ordered Zr₀.₅Ti₀.₅N (R3̄m), tin substitutional on titanium, 1/7 substitution
functional: MACE-MPA-0 (machine-learned potential)
substitutional energy: 5.90 eV

ordered Ge₀.₅Si₀.₅O₂(001) (P2₁/c), slab thickness = 7.0 Å
functional: SevenNet-l3i5 (machine-learned potential)
surface energy: 1.40 J m-2

monoclinic Cu₂GeS₃(010), slab thickness = 5.6 Å
functional: HSEsol
calculated E_gap: 0.72 eV
measured: bulk Cu2GeS3 (Cc): band gap 1.59 eV (exciton photoluminescence)

Ga₅NP₃As(100) (Imm2), slab thickness = 5.6 Å
functional: r2SCAN+D4
ionization potential: 4.99 eV

molybdenum aluminum silicide (MoAlSi) (P3₂12), (0001)-oriented surface, slab thickness = 8.8 Å
functional: GGA-PBEsol
WF: 4.14 eV

beta-Si₃N₄, carbon substitutional on nitrogen (site 2 of 2), dopant: C, 12.5%
functional: RPBE
total magnetic moment per cell: 1 Bohr magnetons
highest spin magnetic moment among all atomic sites: 0.372 Bohr magnetons

nickel oxide (NiO) (P4₂/mmc)
functional: HSE
calculated minimum direct energy gap: 2.300 eV
measured: NiO (R-3m): band gap 4.0 eV (powder, O K-edge x-ray emission and absorption)

ordered In₀.₂₅Ga₀.₇₅N (Pm3̄m)
functional: GGA-PBEsol
average volume per atom: 10.4 A^3/atom